Calculated properties

M08-HX predicts that Zn<sub>5</sub>CdO<sub>6</sub> (Pmm2, No. 25) has a calculated smallest direct gap of 5.253 eV.

PET-OMat-S (machine-learned potential) gives ZrPtGe (P63mc) an elastic Debye temperature of 290.8 K.

HSE12 predicts that PtSnSe<sub>4</sub> (Imma, No. 74) has a calculated smallest direct gap of 1.327 eV.

vdW-DF-cx predicts that Bi<sub>3</sub>SbSe<sub>2</sub>Te<sub>4</sub> (R3m, No. 160) has a calculated band gap of 0.53 eV.

r²SCAN gives cesium silver bismuth chloride double perovskite (-2.4% (001) biaxial strain, out-of-plane dimension fixed) (remark: without LO-TO splitting) a top optical phonon of 299 cm⁻¹. Measurements on unstrained Cs2AgBiCl6 (Fm-3m) find a highest zone-centre phonon of 280 cm⁻¹ (single crystal, Raman spectroscopy at 532 nm).

MACE-MPA-0 (machine-learned potential) predicts that Cs<sub>3</sub>PS<sub>3</sub> (R3m, No. 160) has a shear modulus (Hill average) of 4.55 GPa, a Young's modulus (Hill average) of 12.37 GPa, an elastic constant C11 of 20.64 GPa, an elastic constant C12 of 6.02 GPa, an elastic constant C13 of 12.66 GPa and an elastic constant C33 of 40.49 GPa.

r²SCAN predicts that TiNb2Au9 (P-3m1) has a mean distance to the nearest neighbour of 2.916 Å, a lattice constant a of 5.878 Å and a mean distance from the Ti site to its 12 nearest neighbours of 2.925 Å.

HSE predicts that AlGaSc<sub>2</sub>N<sub>4</sub> (P4/mmm, No. 123) (at a pressure of 2.5 GPa) has a change in volume of -1.075 %.

r²SCAN gives Cu<sub>3</sub>WMg<sub>2</sub> (P4/mmm, No. 123) a density of 8.149 g/cm³, a mean distance to the nearest neighbour of 2.682 Å, a lattice constant a of 2.823 Å, a lattice constant c of 10.82 Å and a mean distance from the Cu site to its 12 nearest neighbours of 2.734 Å.

WC gives Ga<sub>3</sub>Sc<sub>2</sub>YN<sub>6</sub> (P-3m1, No. 164) a hole mass (harmonic mean over directions) of 0.493 m_e.

HSE predicts that OsHCl<sub>6</sub> (C2/m, No. 12) (at a pressure of 2 GPa) has a net moment of 0.00 μB per atom.

GGA-PBEsol predicts that AlNiSc<sub>2</sub> (P4/mmm, No. 123) has an elastic Debye temperature of 410.5 K.

WC gives ZnAuLa<sub>2</sub>Si<sub>2</sub> (P-6m2, No. 187) a density of states within about 0.2 eV of the Fermi level of 0.864 states/eV per atom.

PET-OMat-S (machine-learned potential) predicts that TaNi (P4/mmm) has a lowest optical phonon at the zone centre (negative if imaginary) of 161.0 cm⁻¹.

r²SCAN+D3(BJ) gives In<sub>3</sub>NaP<sub>2</sub>Te<sub>2</sub> (P-4m2, No. 115) a calculated smallest direct gap of 0.851 eV.

r²SCAN predicts that AuLiSrGeS<sub>2</sub>Se<sub>2</sub> (P1, No. 1) has a volume of 24.0 Å³ per atom.